First-principles data

We ran DFT-r2SCAN on Co2HfAl in Fm-3m and found that its volume per atom is 13.7 Å³ per atom.
We ran r2SCAN+U on Ca6VMo5O24 in P-1, No. 2 and found that its mass density is 4.13 g/cm³ and its E_hull (compound itself excluded from the hull) is 34 meV atom⁻¹.
We ran r2SCAN+rVV10 on CaBe2P2 in P-3m1, No. 164 and found that its mass density is 2.51 g/cm³, its E_hull (compound itself excluded from the hull) is -124 meV atom⁻¹ and its cohesive energy (E_coh) is 4.28 eV atom⁻¹.
We ran DFT-r2SCAN on Ag3In4O8 in P2/m, No. 10 and found that its volume per atom is 15.5 Å³ per atom.
When interstitial Ag in Mg4In4SiTe12 in I-4 is calculated with r2SCAN+rVV10 (remark: may include the filling of a band), the binding energy of an extra silver atom to the host lattice is -0.72 eV.
We ran DFT-HSE06 on Sr2MoO5 in P1 and found that its E_f is -2.58 eV atom⁻¹.
We ran DFT-r2SCAN on LaY3Al4O12 in Pm and found that its net spin moment is 0.00 μB/atom.
We ran DFT-r2SCAN on CsSm2AgSe4 in Cmcm, No. 63 (elements: metals) and found that its lowest antisite pair formation energy is 2.03 eV.
We ran r2SCAN+U on Sm2MnInO6 in P21/c, No. 14 and found that its G-modulus is 66 GPa and its modulus of elasticity is 172 GPa.
When Ba12Sr4Ca7Mo8O45(BO3) in P1, No. 1 is calculated with DFT-HSE06, the E_f is -2.69 eV atom⁻¹.
We ran r2SCAN+rVV10 on the (130) surface plane of KLiSc2Te4 in Cmcm, No. 63 and found that its E_surf is 0.41 J m⁻².
We ran DFT-r2SCAN on the (001) surface plane of Ni2SiP5 in C2/m, No. 12 (non-spin-polarized) and found that its workfunction is 5.29 eV.
We ran DFT-r2SCAN on the (411) surface plane of Zr4TiAgIn2 in I4/mcm, No. 140 and found that its workfunction is 3.89 eV.
We ran DFT-HSE06 on Li2NiTeO6 in Pnn2 and found that its theoretical bandgap is 2.74 eV.
When LiTiSiO4 in C2221, No. 20 (non-spin-polarized) is calculated with DFT-HSE06, the E_f is -2.79 eV atom⁻¹.
We ran GW (G0W0@r2SCAN) on WBSeS2 in R3m, No. 160 (start: r²SCAN) and found that its theoretical bandgap is 1.40 eV.
We ran DFT-r2SCAN on Zr4InC3 in P63/mmc and found that its net spin moment is 0.00 μB/atom.
When Co5GeB2 in I4/mcm, No. 140 is calculated with DFT-r2SCAN, the K_0 is 219 GPa.
When ZnIn6Al2SnN10 in P1, No. 1 (compare: mixture) is calculated with PBEsol against the same mixture relaxed again, the formation energy with respect to competing phases (PBEsol) is 22 meV atom⁻¹.
When Li3Sb(OH)6Cl2 in C2, No. 5 is calculated with r2SCAN+rVV10, the E_f is -1.52 eV atom⁻¹.
We ran r2SCAN+rVV10 on BaGeF6 in R-3 and found that its volume per atom is 13.2 Å³ per atom. Measurements on BaGeF6 (R-3m) find a volume of 13.63 Å³/atom (diffraction).
We ran r2SCAN+rVV10 on AgCuReCl6 in P21, No. 4 and found that its volume per atom is 22.5 Å³ per atom.
When the (001) surface plane of La3InAs3 in P4/nmm, No. 129 (slab: large) is calculated with BEEF-vdW, on RPBE's structures, the H adsorption energy (BEEF-vdW) is 0.07 eV, the ΔE_CO* (BEEF-vdW) is -0.41 eV and the BEEF-vdW adsorption energy difference E_ads(H) − E_ads(CO) is 0.48 eV.
We ran r2SCAN+rVV10 on Cd2Zn5I12 in P21/m and found that its volume per atom is 36.1 Å³ per atom.
We ran DFT-r2SCAN on Ca5YGe3 in Pnma, No. 62 and found that its G-modulus is 24 GPa and its modulus of elasticity is 60 GPa.
We ran DFT-r2SCAN on MnNb2O6 in P21/c, No. 14 and found that its E_f is -2.69 eV atom⁻¹.
We ran r2SCAN+rVV10 on ReCl3 in P21/m, No. 11 and found that its theoretical bandgap is 1.09 eV.
When SmAl4C3N in P-3m1 is calculated with DFT-r2SCAN, the mass density is 4.63 g/cm³ and the E_hull (compound itself excluded from the hull) is 63 meV atom⁻¹.
We ran DFT-r2SCAN on the (0001) surface plane of CuGeAsS in R3m, No. 160 and found that its E_surf is 0.33 J m⁻².
We ran DFT-r2SCAN on IrO2 in P-3m1 and found that its K_0 is 73 GPa.
When ZnSn5(PO4)6 in R3, No. 146 is calculated with DFT-r2SCAN, the G-modulus is 34 GPa and the modulus of elasticity is 84 GPa.
We ran DFT-r2SCAN on GdAg7V8O8F32 in P1, No. 1 and found that its volume per atom is 12.9 Å³ per atom.